DFT results

PBE run on TiHfN (Pmn21), +0.8% [010] uniaxial strain finished: calculated band gap = 0.00 eV
rVV10 run on ReTaS4 (P-6m2) finished: formation energy = -0.77 eV per atom
PET-OMAD-S (machine-learned potential) run on Li6PBi (P-6m2), under biaxial strain of +0.75% in the (0001) plane finished: volume = 17.7 Å³ per atom
WC run on ScH2 (Fm-3m), lattice parameters set to LuH2 values finished: density of states within about 0.2 eV of the Fermi level = 0.276 states/eV per atom, mean Fermi velocity = 5.004 10⁵ m/s
PBE run on In2Te3, 2D form, lattice parameters set to Sb2Te3 values finished: work function = 5.44 eV
MACE-MPA-0 (machine-learned potential) run on Al2WTi (Pmmm) finished: lowest optical phonon at the zone centre (negative if imaginary) = 71.50 cm⁻¹
PET-OMat-S (machine-learned potential) run on V2Nb3N5 (I4/mmm) finished: bulk modulus = 280 GPa
LDA run on anti-K2NiF4-type Ca4P2O finished: electron effective mass = 0.26 electron masses
SevenNet-0 (machine-learned potential) run on CdCu2O4 (I41/a) finished: lowest optical phonon at the zone centre (negative if imaginary) = 96.20 cm⁻¹
PBEsol run on Ge2SiN4 (Cc) (remark: without LO-TO splitting) finished: highest zone-center phonon = 884 cm⁻¹
PBE+D3(BJ) run on ZrSeTe (R3m) finished: mean Fermi velocity = 2.204 10⁵ m/s
rVV10 run on Pb2SnGeF8 (P4mm) finished: formation energy = -2.41 eV per atom
LDA run on C15 LaNi2 (Fd-3m), +1.5% biaxial strain in the (111) plane, other dimensions held finished: density of states within about 0.2 eV of the Fermi level = 0.572 states/eV per atom
HSE06@PBE run on I2O5 (P21/c), under biaxial strain of +1.5% in the (010) plane finished: calculated smallest direct gap = 4.122 eV
vdW-DF-cx run on wurtzite-derived MgGeN2, under biaxial strain of +2% in the (001) plane finished: electron effective mass = 0.23 electron masses
PBE+U run on NiK3O3 (C2/m) finished: formation energy = -1.37 eV per atom
PBE0@PBE run on TaNaS3 (R3c) finished: calculated smallest direct gap = 2.504 eV
PBEsol run on Fe3O4 (F-43m) finished: density of states within about 0.4 eV of the Fermi level = 0.773 states/eV per atom, spin polarisation near the Fermi level = -31.82 %, largest spin moment on one atom = 3.415 μB; vs experimental value: Fe3O4 (Fd-3m): ordered moment 3.7 μB (powder, for Fe, 298 K, B (octahedral) site, room temperature uncertain)
LDA run on InYBa2Se5 (Cmc21), under biaxial strain of -0.5% in the (001) plane finished: electron effective mass = 0.20 electron masses
LDA run on CdAg (Fd-3m) (remark: without LO-TO splitting) finished: highest zone-center phonon = 151 cm⁻¹
PBE run on TiZrBa2O6 (P4/mmm), +1.6% [001] uniaxial strain finished: volume = 14.2 Å³ per atom
PBEsol run on AlGa2ScO6 (R3), under biaxial strain of -3% in the (0001) plane finished: volume = 9.5 Å³ per atom
PBE+U run on Mn2In2N3Cl3 (P-6m2) finished: density of states within about 0.2 eV of the Fermi level = 0.171 states/eV per atom, spin polarisation near the Fermi level = 18.10 %, largest spin moment on one atom = 4.366 μB
r2SCAN run on ReMoW2S8 (P-6m2), [1-100]–[0001] shear strain: +1.5% finished: density of states within about 0.4 eV of the Fermi level = 0.205 states/eV per atom, spin polarisation near the Fermi level = 45.72 %, largest spin moment on one atom = 0.727 μB
PBE0@PBE run on chalcopyrite AlAgSe2, under biaxial strain of -4.5% in the (100) plane finished: calculated band gap = 2.84 eV; vs experimental value: unstrained AlAgSe2 (I-42d): band gap 2.55 eV
GW (G₀W₀@PBE) run on ScLaO3 (P3m1) finished: calculated band gap = 5.35 eV; vs experimental value: ScLaO3 (Pnma): band gap 6.0 eV (onset of optical conductivity)
PBE run on Ti3Co3Ge2Si (P-62m), -0.5% biaxial strain in the (0001) plane finished: lattice constant a = 6.134 Å, lattice constant c = 3.712 Å, density = 6.779 g/cm³, mean distance to the nearest neighbour = 2.448 Å, shortest distance from Ti to its first shell of neighbours = 2.606 Å, longest distance from Ti to its first shell of neighbours = 3.168 Å
PBEsol run on TiHfPb2O6 (P4mm), (110)-plane biaxial strain: +1.6%, cell clamped out of plane finished: mean distance to the nearest neighbour = 2.049 Å, shortest distance from Pb to its first shell of neighbours = 2.527 Å, longest distance from Pb to its first shell of neighbours = 2.898 Å
SevenNet-l3i5 (machine-learned potential) run on Co6TiSiGe5 (P6mm) finished: volume = 12.8 Å³ per atom
HSE06+D3(BJ) run on GeSiO4 (C2221), +1% biaxial strain in the (010) plane finished: calculated band gap = 6.30 eV
PET-OMat-S (machine-learned potential) run on AlTlSSe (R3m), under biaxial strain of +0.75% in the (0001) plane finished: lowest optical phonon at the zone centre (negative if imaginary) = 37.44 cm⁻¹
PBE+rVV10L run on FeGa4 (Im-3m) (remark: doubtful) finished: calculated band gap = 0.00 eV